[r²SCAN+D3(BJ)] Sb2Se2Te (R3m, no. 160): length of lattice vector a = 4.110 Å, lattice parameter c = 29.52 Å [observed: a = 4.112, c = 29.495 Å (diffraction)]
[GGA-PBEsol] CeFeSi (P4/nmm): length of lattice vector a = 4.004 Å, lattice parameter c = 6.582 Å, crystal density = 7.052 g/cm³, average nearest-neighbor distance ⟨d_NN⟩ = 2.509 Å, smallest interatomic separation = 2.328 Å [observed: a = 4.062, c = 6.752 Å (tetragonal, X-ray diffraction)]
[GGA-PBE] YScCo4B4 (P4/mmm, no. 123), hafnium atom occupying an yttrium lattice site (HfY), 1 of 4 replaced: length of lattice vector a = 3.504 Å, lattice parameter c = 8.800 Å, average bond length at the dopant site (16 nearest neighbors) = 2.836 Å, relative change in volume per atom = -2.282 %
[GGA-PBEsol] NbMoCo4 (F-43m, no. 216), zirconium atom occupying a niobium lattice site (ZrNb), 1 of 4 replaced: length of lattice vector a = 6.604 Å, average bond length at the dopant site (16 nearest neighbors) = 2.804 Å, relative change in volume per atom = 1.040 %
[r²SCAN] HgZn3S4 (P3m1, no. 156): length of lattice vector a = 3.881 Å, lattice parameter c = 25.80 Å
[r²SCAN] SbPbAsO6 (P312): length of lattice vector a = 5.114 Å, lattice parameter c = 5.456 Å, crystal density = 6.718 g/cm³, average nearest-neighbor distance ⟨d_NN⟩ = 1.947 Å, smallest interatomic separation = 1.853 Å
[GGA-PBE] HgZnS2 (P3m1, no. 156): length of lattice vector a = 4.023 Å, lattice parameter c = 20.00 Å
[GGA-PBEsol] Si3C2 (R3m, no. 160): length of lattice vector a = 3.095 Å, lattice parameter c = 42.43 Å